HISS predicts that Ag2WSe4 (#121) has a theoretical direct gap Eg,dir of 2.213 eV and a reciprocal of the direction-averaged inverse hole effective mass of 0.643 m_0. hybrid DFT (HSE06) gives the (100) surface of CdSnO3 (Pnma) (11.2 Å film) a theoretical direct gap Eg,dir of 2.491 eV. In experiments on bulk CdSnO3 (Pnma), the optical gap is 3.0 eV (at an unstated temperature). HSE12 gives In3AlN3P(11-20) (#156) (8.9 Å thick film) a theoretical direct gap Eg,dir of 1.022 eV. hybrid DFT (HSE06) gives AlB2As3 (I-4m2) a theoretical direct gap Eg,dir of 1.440 eV.